First-principles data

[LAK] AlCl3, sheet: conduction band minimum below the vacuum level = 1.86 eV
[PBEsol] In2SeS (Pmn21, no. 31), (100) slab, 4.0 Å film: conduction band minimum below the vacuum level = 4.24 eV
[HSE06] AlGaAs2 (P3m1, no. 156), (11-20) slab, 4.0 Å film: conduction band minimum below the vacuum level = 3.46 eV
[revPBE] rutile stannic oxide (P42/mnm, no. 136), (100) slab, 7.2 Å film: conduction band minimum below the vacuum level = 6.01 eV; vs lab value: SnO2 (P42/mnm): electron affinity 4.8 eV
[optB88-vdW] α-GeSe (Pnma), sheet, 3 layers: conduction band minimum below the vacuum level = 3.88 eV; vs lab value: GeSe (Pnma): electron affinity 4.27 eV (ionisation energy less the band gap)
[LDA] germanium diselenide (I-42d, no. 122), (110) slab, 12.8 Å film: conduction band minimum below the vacuum level = 4.93 eV
[HSE06] BiSbTe3, neutral Te vacancy (next to 3 Bi and 3 Sb) in a sheet, 35-atom cell (remark: doubtful): conduction band minimum below the vacuum level = 4.26 eV
[PBE] wurtzite zinc(II) sulfide, (10-10) slab, 10.0 Å film: conduction band minimum below the vacuum level = 3.77 eV; vs lab value: ZnS (zincblende, F-43m): electron affinity 3.9 eV
[HSE06] AlVLi2O4 (Pmmn, no. 59), (100) slab, 10.1 Å film: conduction band minimum below the vacuum level = 1.40 eV
[HSE06@PBE] PbLi2GeS4 (I-42m, no. 121), (100) slab, 16.2 Å film: conduction band minimum below the vacuum level = 4.05 eV
[vdW-DF-C09] GaInSeTe, 2D form (remark: doubtful): conduction band minimum below the vacuum level = 4.36 eV
[r2SCAN+D3(BJ)] rock salt lithium chloride (Fm-3m, no. 225), (001) slab, 7.7 Å film: conduction band minimum below the vacuum level = 0.64 eV
[HSE06@PBE] gallium(III) arsenide, (110) slab, 22.4 Å film: conduction band minimum below the vacuum level = 4.12 eV; vs lab value: electron affinity 4.07 eV (single crystal, (110) face, photoelectric threshold minus gap)
[HSE06] CaZn2Sb2, (10-11) film, about 14 Å thick, with Sn for the outermost Zn: conduction band minimum below the vacuum level = 3.05 eV
[PBE0@PBE] GeSiN2O (P21), (100) surface, 19.2 Å film: conduction band minimum below the vacuum level = 2.94 eV
[PBEsol] potassium chloride, (001) slab, 15.6 Å film: conduction band minimum below the vacuum level = 1.21 eV; vs lab value: KCl (Fm-3m): electron affinity 0.413 eV